DFT-r2SCAN gives beta-AlLi (Fd3̄m) a lattice parameter along the a axis of 6.3437 Å. In the lab, it shows a = 6.37 Å (δ, cubic). DFT (LDA) gives wurtzite AlN alloyed with Mg and Hf at 16.7% and 16.7% of the cation sites, respectively ((0001) film, -3% biaxial strain, one Al₃₂Mg₈Hf₈N₄₈ SQS) (remark: not checked against measurements) a unit-cell edge length a of 3.122 Å and a lattice constant c of 5.139 Å. DFT-r2SCAN predicts that rock-salt AlN co-doped with 25 at.% Zn and 12.5 at.% V (cation basis) (stress-free, Al₃₀Zn₁₂V₆N₄₈ SQS supercell, one configuration) (remark: not checked against measurements) has a unit-cell edge length a of 4.135 Å. DFT-r2SCAN predicts that GaN, layered hexagonal, buckling suppressed by constraint, B dopant on 8.33% of cation sites (epitaxial constraint: wurtzite-phase (0001), biaxial strain +2%, single quasirandom configuration, Ga₄₄B₄N₄₈) (remark: not checked against measurements) has a unit-cell edge length a of 3.194 Å and a lattice constant c of 5.049 Å. DFT-PBEsol predicts that gamma-BeCu has a lattice parameter along the a axis of 2.6633 Å. When BeCu (Pm-3m) is measured, a = 2.7 Å (CsCl type, 298 K). r2SCAN+rVV10 predicts that polar orthorhombic (Pca21) HfO₂ with Sn on 18.8% of the cation sites (stress-free, Hf₂₆Sn₆O₆₄ SQS supercell, one configuration) (remark: not checked against measurements) has a unit-cell edge length a of 5.252 Å, a b-axis lattice parameter of 5.009 Å and a lattice constant c of 5.053 Å. DFT (LDA) predicts that polar orthorhombic (Pca21) HfO2 with Y on 6.25% of the cation sites and compensating vacancies on 1.56% of the O sites ((001) film at -3% biaxial strain, one quasi-random Hf30Y2O63 cell) (remark: not checked against measurements) has a unit-cell edge length a of 5.038 Å, a b-axis lattice parameter of 4.843 Å and a lattice constant c of 5.139 Å. r2SCAN+rVV10 gives a (001) SrO/BaO superlattice in the rock-salt structure (2/2 periodicity in cation planes, stress-free P4/nmm structure, pseudocubic frame with a ≤ b) (remark: not checked against measurements) a unit-cell edge length a of 5.345 Å, a unit cell parameter b of 5.345 Å, a lattice parameter c of 5.351 Å and a volume per formula unit of 38.22 Å³. DFT-r2SCAN predicts that L21 InPd₂Sc (remark: the lattice has imaginary phonons at 295 K in one or more functionals) has a lattice parameter along the a axis of 6.532 Å. r2SCAN+rVV10 predicts that In-substituted wurtzite Al₀.₇₅Sc₀.₂₅N (8.33% cation-site substitution) (stress-free, Al₃₂Sc₁₂In₄N₄₈ SQS supercell, one configuration) (remark: not checked against measurements) has a unit-cell edge length a of 3.250 Å and a lattice constant c of 5.077 Å. DFT-r2SCAN gives PbCaLi (P6̄m2) a lattice parameter along the a axis of 4.947 Å and a lattice parameter c of 10.955 Å. Measurements on it find a = 4.933, c = 10.99 Å (293 K, diffraction). DFT-r2SCAN predicts that polar orthorhombic (Pca21) Hf0.5Zr0.5O2 with Y on 6.25% of the cation sites and compensating vacancies on 1.56% of the O sites ((001) film at -3% biaxial strain, one quasi-random Hf15Zr15Y2O63 cell) (remark: not checked against measurements) has a unit-cell edge length a of 5.120 Å, a b-axis lattice parameter of 4.915 Å and a lattice constant c of 5.211 Å.